With r2SCAN, we obtain for the hafnium zirconium nitride Hf2Zr3N4 (P-3m1) (biaxially strained by -1.5% in the (0001) plane) a calculated VBM–CBM gap of 0.0 eV.

Calculations on the hafnium titanium molybdenum oxide Hf2TiMoO8 (C2/m) with r2SCAN yield a mean distance between the molybdenum site and the 6 closest atoms of 2.039 Å.

With PBEsol, we obtain for ordered La4BiTe2Se0.5S0.5 (C2/m) a mean atomic volume of 32 Å^3/atom.

With PET-OMAD-S+D3(BJ) (machine-learned potential), we obtain for CTe2 (Pbcn) a mean atomic volume of 25 Å^3/atom.

With r2SCAN, we obtain for Al4SbSe3 (I4/mmm) a volumetric mass density of 4.628 g cm⁻³, an average distance from each atom to its closest neighbor of 2.737 Å, an a-axis lattice constant of 5.512 Å, a c-axis length of 11.02 Å and a mean distance between the aluminum site and the 6 closest atoms of 2.756 Å.

With HISS, we obtain for O6RuSrTe (P312) (-2.25% (0001) biaxial strain, out-of-plane dimension fixed) a calculated VBM–CBM gap of 2.9 eV.

Calculations on the bismuth bromide BiBr3 (P2_1/c) with rev-vdW-DF2 yield a mean atomic volume of 36 Å^3/atom. As measured, BiBr3 (C2/m) has a volume of 36.37 Å³/atom (diffraction).

With PBEsol, we obtain for cubic BaO3Ti (Pm-3m) an E_form of -3.2 eV/atom. In the lab, BaO3Ti (P4mm) shows a formation enthalpy of -1660 kJ/mol (298 K, Barin's thermochemical tables).

Calculations on Cd2S5TeZn4 (P3) (biaxially strained by -4.5% in the (0001) plane) with GW (G0W0@HSE06) yield a calculated VBM–CBM gap of 2.9 eV.

With r2SCAN, we obtain for the platinum silicide PtSi (C2/m) a mean first-shell distance ⟨R⟩ for the Pt site of 2.787 Å.

Calculations on the manganese chromium sulfide Mn2CrS6 (C2/m) with rev-vdW-DF2 yield a mean atomic volume of 17 Å^3/atom.

With r2SCAN, we obtain for Ag2CdS2Se2Sn (P1) an E_form of -0.3 eV/atom.

With SG4, we obtain for Pb3Zn4S7 (Cm) a direction-averaged hole mass mh (harmonic mean) of 1.102 m0.

With SCAN+rVV10, we obtain for the magnesium beryllium mercury selenide MgBeHg4Se6 (P3m1) (remark: doubtful: it includes the strain energy of another functional's geometry) an E_form of -0.4 eV/atom.

Calculations on tetragonal perovskite O3SrZr (external pressure of 6 GPa) with PBEsol yield a conduction-band effective mass of 0.71 m0.

With PBEsol, we obtain for Al3As5BIn (R3m) a reflectance (589 nm) of 36.49 %, a n at 589 nm of 3.981, a k at 589 nm of 0.512, a n at 193 nm of 1.128 and a k at 193 nm of 2.611.

With PBEsol, we obtain for Ba3In2Bi4 (C2/m) a density of states N(E) averaged over approximately EF ± 0.2 eV of 0.278 states/eV per atom.

Calculations on Ag3TiF7 (Cm) with PET-OMat-S (machine-learned potential) (remark: without LO-TO splitting) yield a top zone-centre optical mode of 574 cm⁻¹.

Calculations on PtCu15 (P-6m2) with PBEsol+SOC yield a density of states N(E) averaged over approximately EF ± 0.4 eV of 0.359 states/eV per atom.

Calculations on Br12OsSe2 (C2/m) with optB88-vdW yield a largest atomic spin magnetic moment of 1.161 μ_B.

With rev-vdW-DF2, we obtain for STe3WZr (P3m1) a bulk modulus B0 of 35 GPa.

Calculations on Hf5SSe5Te4 (P3m1) with r2SCAN (remark: doubtful: it includes the strain energy of another functional's geometry) yield an E_form of -1.3 eV/atom.

With PBEsol, we obtain for Co6CAs2 (P-31m) (at 10 GPa) an a-axis lattice constant of 4.444 Å, a c-axis length of 5.701 Å, a volumetric mass density of 8.779 g cm⁻³, an average distance from each atom to its closest neighbor of 1.950 Å and a mean first-shell distance ⟨R⟩ for the Co site of 1.841 Å.

With vdW-DF-cx, we obtain for As2BaMnO8 (C2/m) a total magnetic moment per atom of 0.2 Bohr magnetons per atom.